DFT results

crystal, symmetry, observed, functional, volume per atom [Å³ per atom]
AgErSe2, No. 166, AgErSe2 (P212121): volume 24.79 Å³/atom (diffraction), r²SCAN+rVV10, 23
CsGeBr2Cl, No. 8, -, r²SCAN+rVV10, 34
Ti3Os, No. 223, -, PBE, 16
Y3ThPSe5, No. 11, -, r²SCAN+rVV10, 25
Li2GaBO4, No. 7, -, r2SCAN, 9
Cs2Cd3Se4, No. 72, -, HSE06, 34
V11Pt5, No. 115, -, PBE, 14
Li4CdO3, Cm, -, r2SCAN, 10
LiDyO2, No. 62, LiDyO2 (P21/c): volume 13.18 Å³/atom (diffraction), HSE06, 12
LaLuCo4B4, P4/mmm, -, r2SCAN, 12
La2AgAl, No. 123, -, r2SCAN, 28
Cs5GdS4, R3, -, PBE, 53